When Pd4ZnO8 [R-3m] is calculated with DFT (PBEsol), the volume is 12.4 Å³/atom.
We ran DFT (PBEsol) on zinc metavanadate (ZnV2O6) [C2] and found that its volume is 13.1 Å³/atom. Measurements on it find a volume of 11.07 Å³/atom (diffraction).
We ran HSE06+D3(BJ) on C5H11NO2 [P2_1/c] (external pressure of 6 GPa) and found that its volume is 6.5 Å³/atom. Experiment gives C5H11NO2 (P21/c) at ambient pressure a volume of 8.79 Å³/atom (100 K, diffraction).
When RuZn7 [Fm-3m] is calculated with DFT (r2SCAN), the volume is 13.8 Å³/atom.
When Sn3N4 [Pnma] is calculated with MACE-MPA-0 (machine-learned potential), the volume is 12.9 Å³/atom.
When PbCd2HgSe4 [Aem2] is calculated with hybrid DFT (HSE06), the volume is 31.7 Å³/atom.
We ran DFT (r2SCAN) on SrMgSn2Se4 [Cmmm] and found that its volume is 26.4 Å³/atom.
We ran DFT (LDA) on VMo8 [I4/mmm] (+1.6% isotropic strain within the (001) plane) and found that its volume is 15.1 Å³/atom.
When C8H2F4O4 [C2/m] (external pressure of 4.5 GPa) is calculated with HSE06+D3, the volume is 9.8 Å³/atom.
We ran DFT (r2SCAN) on Hf2TiRu [P4/mmm] and found that its volume is 18.3 Å³/atom.
We ran DFT (PBEsol) on Cs3RbGa4H4 [Pm] and found that its volume is 32.7 Å³/atom.
When CsV2S2O [P4/mmm] is calculated with MACE-MPA-0 (machine-learned potential), the volume is 20.9 Å³/atom.
We ran DFT (LDA) on CdGeTeO6 [P312] and found that its volume is 11.5 Å³/atom.
When Tl2VSCl5 [I4mm] is calculated with DFT (r2SCAN), the volume is 25.4 Å³/atom.
We ran hybrid DFT (HSE06) on BaSc2B2O7 [Cmcm] and found that its volume is 13.7 Å³/atom.
When Mg3ZnS2Se2 [P3m1] is calculated with DFT (r2SCAN), the volume is 23.5 Å³/atom.